Simulation summary

We ran DFT (PBEsol) on a Be_i⁰ center in CsBe2BO3F2 (space group R32) (36 atoms per supercell) and found that its calculated largest spacing between adjacent energy levels near the Fermi level is 3.042 eV and its calculated HOMO-LUMO gap is 2.501 eV. In experiments on undoped CsBe2BO3F2 (R32), the optical gap is 8.23 eV (UV absorption edge).

When a N_S center (site 1 of 3) in ordered SnSe1.25S0.75 (space group Cm) (substituted fraction x = 1/6) is calculated with DFT (r2SCAN), the calculated largest spacing between adjacent energy levels near the Fermi level is 0.455 eV and the calculated HOMO-LUMO gap is 0.000 eV.

We ran PBE0@PBE on SnSi5C6 (space group P3m1) and found that its calculated largest spacing between adjacent energy levels near the Fermi level is 2.250 eV and its calculated HOMO-LUMO gap is 2.250 eV.

We ran DFT-LDA on a Mg_Zn⁰ center (site 1 of 3) in ordered Mg0.4Zn0.6O (space group Cm) (30 atoms per supercell) and found that its calculated largest spacing between adjacent energy levels near the Fermi level is 1.875 eV and its calculated HOMO-LUMO gap is 1.875 eV. Measurements on Mg0.4Zn0.6O (alloy, wurtzite, P63mc) find an optical gap of 4.35 eV (film, 298 K, direct-gap plot, excitonic edge, barrier layer, optical transmittance).